Calculated properties

r2SCAN+U predicts that Ba3Zr2MoO9 [C2/m] has a total magnetic moment per atom of 0.00 μB/atom.
r²SCAN predicts that Ca3Ru4Ge4 [I-43m] has a bulk elastic modulus of 117 GPa.
r²SCAN gives AgPdAuO4 [Imma, no. 74] an O 2p electron count per atom (filled states) of 4.9 and a centre of gravity of the occupied O 2p states with respect to the top of the valence band of -4.27 eV.
r²SCAN predicts that Sr4Rh3C5 [C2/m] has an average Bader charge of Sr of 1.44 e, an average Bader charge of Rh of -0.45 e and an average Bader charge of C of -0.88 e.
r2SCAN+rVV10 gives Hg3GeTe2F6 [P-3m1, no. 164] an electron effective mass for density of states calculations of 0.81 m₀, a N_c at 300 K of 1.8e+19 cm⁻³, a splitting between the lowest and second-lowest conduction bands of 0.13 eV, a hole effective mass of 1.5 m₀, a valence band DOS mass of 4.6 m₀ and a N_v at 300 K of 2.5e+20 cm⁻³.
r2SCAN+rVV10 gives K2NaMgBr5 [Cmc2_1, no. 36] a calculated bandgap of 4.55 eV.
r2SCAN+rVV10 gives Cs2Bi2US6 [C2/m, no. 12] an E above hull of 0.0 meV/atom, a cohesive energy of 4.01 eV atom⁻¹, a density of 5.23 g/cc and a formation energy per atom including spin-orbit coupling of -1.119 eV atom⁻¹.
r2SCAN+U predicts that RaCoP2O7 [P-1] has an electron effective mass for density of states calculations of 23 m₀, a N_c at 300 K of 2.8e+21 cm⁻³, a spacing of the two lowest conduction bands in the spin channel of the CBM of 0.06 eV, a valence band DOS mass of 16 m₀, a N_v at 300 K of 1.6e+21 cm⁻³ and an energy separation to the next valence band of the same spin of 0.07 eV.
Measurements on CsNb4Cl11 (Pmma) find a volume of 23.32 Å³/atom (diffraction). r²SCAN gives CsNb4Cl11 [Pmma, no. 51] a V/N of 24.5 Å³ per atom.
r²SCAN gives Zr2TiAuO [P4/mmm, no. 123] an unscreened Drude ħω_p of 3.17 eV, a lowest plasmon energy of 15.70 eV, a negative of the ratio of the real to the imaginary part of the permittivity at 633 nm of 0.10, a solar absorptance of an opaque sample of 43 %, a T_vis of a 10 nm film of 24 % and a mean ε2 over 800–2500 nm (interband only, no Drude term) of 37.
r2SCAN+U predicts that CoP2O6 [C2/c] has a Weiss temperature of 0.007 K.
r2SCAN+SOC predicts that Na3PtF7 [Cm] has a valence-band spin splitting Δ_v of 4 meV and a conduction band spin-splitting energy of 0.00 meV.
r²SCAN gives CaIrPdSi2 [I-4m2, no. 119] an ε′(633 nm) of -6.9 and an ε″(633 nm) of 13.
r²SCAN gives RbK2GdV2O8 [P-3m1, no. 164] a bulk elastic modulus of 49 GPa.
r²SCAN predicts that Sc5Co4Sn [P4/mmm, no. 123] has an interband imaginary permittivity ε″ at 0.5 eV of 29, an interband imaginary permittivity ε″ at 0.75 eV of 23, an interband imaginary permittivity ε″ at 1 eV of 21, an interband imaginary permittivity ε″ at 1.25 eV of 19, an interband imaginary permittivity ε″ at 1.5 eV of 19 and an interband imaginary permittivity ε″ at 2 eV of 18.
r²SCAN gives SrCu7O12 [Im-3, no. 204] an average Bader charge of Sr of 1.61 e, an average Bader charge of Cu of 1.40 e and an average Bader charge of O of -0.95 e.
r2SCAN+rVV10 predicts that C13H16N4O2 [P-1] has a hole mass 9° off the ab-plane normal of 25 m₀ and a hole effective mass m_h* at 9° from [010] of 33 m₀.
r²SCAN gives LiPdGa [P-3m1, no. 164] an ε′(633 nm) of -13 and an ε″(633 nm) of 10.
r²SCAN predicts that La2Ni3RhGa4 [P-4m2, no. 115] has an ε′(633 nm) of -4.2 and an ε″(633 nm) of 21.
r²SCAN predicts that PrB2C2 [P4/mbm, no. 127] has a bulk elastic modulus of 175 GPa.
r2SCAN shifted to the HSE06 gap gives Ra3Rh2H12 [P-3m1] a n_o(589 nm) of 2.06 and a n (E ∥ c, λ = 589 nm) of 2.05.
r²SCAN predicts that LaPdAl2 [Cmcm, no. 63] has an ε′(633 nm) of -5.0 and an ε″(633 nm) of 13.
r²SCAN gives CmCO [C2/m, no. 12] a formation energy from the elements of -1.98 eV atom⁻¹.
r2SCAN+rVV10 predicts that Pb3BrCl5 [C2/m] has a formation energy from the elements of -1.31 eV atom⁻¹.
r²SCAN predicts that LaIr6Ge4 [P-6m2, no. 187] has an elastic constant C11 of 365 GPa, an elastic constant C12 of 162 GPa, an elastic constant C13 of 162 GPa, an elastic constant C33 of 338 GPa and an elastic constant C44 of 94.7 GPa.
r²SCAN predicts that Sc12In3Al [P4/mmm, no. 123] has a shear modulus G of 44.2 GPa, a Young's modulus of elasticity of 108 GPa, a Poisson's ratio (μ) of 0.23, a density of 4.14 g/cc, a bulk modulus −V(∂P/∂V) of 65.9 GPa and a universal elastic anisotropy (A_U) of 0.20.
r²SCAN gives SrMnSn [P4/nmm] an electron effective mass for density of states calculations of 0.42 m₀, a N_c at 300 K of 6.9e+18 cm⁻³, a spacing of the two lowest conduction bands in the spin channel of the CBM of 0.00 eV, a hole effective mass of 0.34 m₀, a valence band DOS mass of 1.2 m₀ and a N_v at 300 K of 3.3e+19 cm⁻³.
r2SCAN+rVV10 gives Sr2Pd3BiSb4 [P-4m2] an unscreened Drude ħω_p of 2.77 eV, a minimum unscreened plasma energy over polarizations of 1.80 eV, a lowest plasmon energy of 12.60 eV, a solar absorptance of an opaque sample of 49 %, a T_vis of a 10 nm film of 28 % and a hyperbolic bandwidth of 0.00 eV.
r²SCAN predicts that Nb2VFe3 [P63/mmc] has a largest sphere-integrated spin magnetisation of 2.41 μB and an energy difference E_non-AM − E_AM between the most stable non-altermagnetic and altermagnetic orders of -263 meV per magnetic atom.
r²SCAN predicts that Fe2Ni3 [Fdd2, no. 43] has a formation energy from the elements of -0.02 eV atom⁻¹.
r2SCAN+U gives Cu5Cr2O2(PO4)4 [C2, no. 5] a total magnetic moment per atom of 0.00 μB/atom.
r2SCAN+SOC predicts that NaPb2ScO6 [R3, no. 146] has a valence-band spin splitting Δ_v of 15 meV, a conduction band spin-splitting energy of 0.00 meV and a spin-splitting parameter α of the conduction band of 0.05 eV Å.